r2SCAN+U run on monoclinic CuFeScO4 (P2/m, #10) finished: cell volume per atom = 11 Å3/atom
r2SCAN+rVV10 run on triclinic La3As4 (P-1, #2) finished: cell volume per atom = 29 Å3/atom
DFT-r2SCAN run on orthorhombic YReN3 (Pnma, #62) finished: cell volume per atom = 11 Å3/atom
DFT-r2SCAN run on rhombohedral Ti6CrFe5N2 (R-3m, #166) finished: cell volume per atom = 12 Å3/atom
r2SCAN+rVV10 run on monoclinic CuHfTaTe5 (C2/m, #12) finished: cell volume per atom = 29 Å3/atom
r2SCAN+rVV10 run on monoclinic Co2PdTa4Se12 (C2/m, #12) finished: cell volume per atom = 21 Å3/atom
r2SCAN+rVV10 run on monoclinic Ge2WSe7 (Pc, #7) finished: cell volume per atom = 28 Å3/atom
r2SCAN+rVV10 run on monoclinic InSn3Sb (C2/m, #12) finished: cell volume per atom = 35 Å3/atom
DFT-r2SCAN run on L21 Fe2TiGa finished: cell volume per atom = 13 Å3/atom; vs experiment: volume = 12.54 Å³/atom (diffraction)
r2SCAN+U run on orthorhombic LaV3O6 (C2221, #20) finished: cell volume per atom = 12 Å3/atom
HSEsol run on monoclinic Na4Li8Sn3Te12 (C2, #5) finished: cell volume per atom = 31 Å3/atom
r2SCAN+rVV10 run on trigonal Sc2TeO6 (P-31c, #163), spin polarization neglected finished: cell volume per atom = 12 Å3/atom
r2SCAN+rVV10 run on Cs8AuIn8Ga3 (R-3c) finished: cell volume per atom = 41 Å3/atom
DFT-r2SCAN run on cubic Rh2CoGa (Fm-3m, #225) finished: cell volume per atom = 13 Å3/atom
r2SCAN+rVV10 run on monoclinic Bi2IrVTe6 (P21/c, #14) finished: cell volume per atom = 29 Å3/atom
DFT-r2SCAN run on cubic LiPdH3 (Pm-3m, #221) finished: cell volume per atom = 8 Å3/atom